Calculated properties

PBEsol gives SnCuAg2 (No. 11) (+3% (001) biaxial strain, out-of-plane dimension fixed) a mean distance to the nearest neighbour of 2.791 Å, a shortest distance from Ag to its first shell of neighbours of 2.754 Å and a longest distance from Ag to its first shell of neighbours of 3.172 Å.

PBE+D3(BJ) gives 3R-MoS2 (No. 160) a hole mass (harmonic mean over directions) of 0.682 m_e. When MoS2 (2H, P63/mmc) is measured, the hole mass is 0.8 m_e (in the basal plane, 20 K, ARPES).

PBE gives MnZnSeTe (No. 166) a density of states within about 0.2 eV of the Fermi level of 0.446 states/eV per atom, a spin polarisation near the Fermi level of 5.06 % and a largest spin moment on one atom of 4.758 μB.

PBE predicts that Cs2GeCl3I3 (No. 160) (uniaxial ε_[0001] = +1.5%, ε_⊥ = 0) has an energy relative to the unstrained cell of 0.310 meV/atom and a uniaxial stress, positive in tension of 0.174 GPa.

SCAN gives W3NbS8 (No. 187) a computed band gap of 0.00 eV.

PBEsol gives Ti2SrBaO6 (No. 123) (remark: doubtful) a hole mass (harmonic mean over directions) of 1.144 m_e.

r2SCAN predicts that PdFeSi4 (No. 166) (biaxially strained by -0.75% in the (0001) plane) has a density of states within about 0.2 eV of the Fermi level of 0.287 states/eV per atom, an energy relative to the unstrained cell of 1.596 meV/atom and a mean in-plane stress, positive in tension of -2.439 GPa.

HSE06@PBE predicts that alpha-GeTe (No. 160) (-1.2% [0001] uniaxial strain) (remark: doubtful: the step to a band edge, which was taken from another method's bands, may not hold here) has a computed smallest direct gap of 0.697 eV.

PBE gives AlCaNaAs2 (No. 47) a density of 2.723 g/cm³, a mean distance to the nearest neighbour of 2.783 Å, a lattice constant a of 4.415 Å, a lattice constant b of 5.089 Å, a lattice constant c of 6.511 Å and a mean distance from the Na site to its 4 nearest neighbours of 2.827 Å.

Stillinger-Weber (force field) predicts that HgCd2S3 (No. 44) has a lowest optical phonon at the zone centre (negative if imaginary) of 85.81 cm⁻¹.

GW (G0W0@PBE) predicts that h-BN has a computed smallest direct gap of 4.951 eV. Measurements on BN (hexagonal (layered), P63/mmc) find a smallest direct gap of 6.42 eV (film, 300 K, photocurrent excitation spectroscopy).

PET-OMat-S (machine-learned potential) gives Co2Pd2SiGe (P3m1) (-0.75% uniaxial strain along [0001]) (remark: doubtful: it relaxed to a cell whose proportions differ from the given one's by over 8%) an energy relative to the unstrained cell of 0.104 meV/atom and a uniaxial stress, positive in tension of -0.271 GPa.